DFT results

Ga7As2P2Sb3 (P1) by DFT-PBE → theoretical bandgap energy 0.2 eV
beta-SrSi2 (I41/amd, tetragonal), (110) facet, 7.8 Å thick film by DFT-r2SCAN → theoretical bandgap energy 0.0 eV; vs experimental value: bulk SrSi2 (SrSi2 type, P4332): band gap = 0.04 eV (thermal gap from carrier density at 180-300 K, Hall carrier density)
α-cristobalite SiO2, (001) facet, 8.8 Å thick film by HSE06@PBE → theoretical bandgap energy 5.5 eV; vs experimental value: bulk SiO2 (amorphous, fused silica): band gap = 9.0 eV (298 K)
Pt4SeS7 (P3m1, trigonal), 2D sheet, layer count 3 by HSE03 → theoretical bandgap energy 0.8 eV
Si2CGe (Pmn21, orthorhombic), (110) facet, 9.2 Å thick film by revPBE+D3(BJ) → theoretical bandgap energy 0.0 eV
YPbPS (P4/mmm, tetragonal), (110) facet, 11.6 Å thick film by DFT-PBEsol → theoretical bandgap energy 0.0 eV
Nowotny–Juza LiZnP, (110) facet, 14.2 Å thick film by PBE+D3(BJ) → theoretical bandgap energy 1.1 eV; vs experimental value: bulk LiZnP (half-Heusler, F-43m): band gap = 2.04 eV
Pt2SSe2Te (Cm, monoclinic), (010) facet, 3.8 Å thick film by DFT-PBE (remark: doubtful: the gap is so narrow that the bands may be crossed or inverted) → theoretical bandgap energy 0.1 eV
SnGeS2Se2 (Pm, monoclinic), 2D sheet, layer count 2 by HSE06@PBE → theoretical bandgap energy 0.8 eV
TiO2 (P3121, trigonal), (10-11) facet, 3.9 Å thick film by LDA+U → theoretical bandgap energy 3.0 eV; vs experimental value: bulk TiO2 (anatase, I41/amd): band gap = 3.2 eV
YSc2N3 (Cmcm, orthorhombic), (001) facet, 11.7 Å thick film by BLYP → theoretical bandgap energy 0.3 eV
Ga6Te2SeS3, 2D sheet by GLLB-SC → theoretical bandgap energy 2.4 eV
SiSn (P63mc) by MS2 → theoretical bandgap energy 0.6 eV
tetragonal BaTiO3 by DFT-r2SCAN → theoretical bandgap energy 2.2 eV; vs experimental value: band gap = 3.3 eV (tetragonal)
ε-InSe, 2D sheet, 1-layer-thick film by HSE06@PBE → theoretical bandgap energy 2.3 eV; vs experimental value: InSe (P-6m2): optical gap = 1.9 eV (film, 2 layers, 300 K, photoluminescence)
PbSnO2 (P4mm, tetragonal), 2D sheet, 1-layer-thick film by rev-vdW-DF2 → theoretical bandgap energy 2.4 eV
Pd3PtSe4S4 (P-1, triclinic) by HSEsol (remark: doubtful: the step to a band edge, which was taken from another method's bands, may not hold here) → theoretical bandgap energy 0.5 eV
Li4MnFe3As4O16 (Pm, monoclinic) by DFT-HSE06 (remark: not the ground state) → theoretical bandgap energy 2.4 eV
CSi3 (R3m, rhombohedral), (11-20) facet, 5.0 Å thick film by DFT-PBEsol → theoretical bandgap energy 0.0 eV
BaCu2Ga (R-3m, rhombohedral), (11-20) facet, 8.7 Å thick film by r²SCAN+D3(BJ) → theoretical bandgap energy 0.0 eV
Na4SiGeS4O2 (Cm, monoclinic) by PBEsol0 → theoretical bandgap energy 4.3 eV
NaH4AsO5 (P21/m, monoclinic) by DFT-HSE06 → theoretical bandgap energy 5.9 eV
GaAl2Sb3 (Imm2, orthorhombic), (010) facet, 19.6 Å thick film by HSE06@PBE → theoretical bandgap energy 1.2 eV
Al2PAs (R3m, rhombohedral), (11-20) facet, 9.9 Å thick film by DFT-PBEsol → theoretical bandgap energy 0.8 eV